[r2SCAN] tetragonal Al1 K2 Te4 Tl1 (I-42m): atomic volume = 34 A^3/atom
[r2SCAN] Ga2AlPSb2 (Imm2): atomic volume = 26 A^3/atom
[r2SCAN] monoclinic strontium dialuminate (C2/c), (001) in-plane biaxial strain of +2%: atomic volume = 13 A^3/atom [experiment: unstrained SrAl4O7 (C2/c): volume 13.03 Å³/atom (diffraction)]
[LDA] Mg2Al3GaO8 (Cm): atomic volume = 9 A^3/atom
[r²SCAN+rVV10] tetragonal Cd1 Cu1 O2 (I-42d): atomic volume = 13 A^3/atom
[BEEF-vdW] monoclinic In1 Sb3 Se3 Te3 (Pm): atomic volume = 32 A^3/atom
[r2SCAN] orthorhombic palladium (Cmcm): atomic volume = 15 A^3/atom [experiment: Pd (Fm-3m): volume 14.75 Å³/atom (diffraction)]
[r2SCAN] rhombohedral F6 Fe1 Sc1 (R-3) (remark: doubtful: two programs disagree under PBEsol): atomic volume = 14 A^3/atom
[HSE06] tetragonal Hf1 Mn1 Sc2 (P4/mmm) (remark: doubtful): atomic volume = 23 A^3/atom
[r²SCAN+rVV10] tetragonal ordered Sc0.8Ga0.2N (I4/m): atomic volume = 11 A^3/atom
[PET-MAD-S 1.6 (machine-learned potential)] NaSnS2 (R-3m): atomic volume = 22 A^3/atom
[HSE06+D3] triclinic Cl6 Pd1 S2 (P-1): atomic volume = 27 A^3/atom
[r2SCAN] MgIn3 (Pm-3m): atomic volume = 24 A^3/atom
[HSE06] monoclinic Ca1 O8 P2 Si1 (C2/m): atomic volume = 11 A^3/atom
[vdW-DF-C09] orthorhombic Ag1 Ba1 La1 S3 (Cmcm), uniaxially strained by -3% along [001]: atomic volume = 25 A^3/atom
[PBEsol] Na2AuCuTe2 (P-6m2): atomic volume = 25 A^3/atom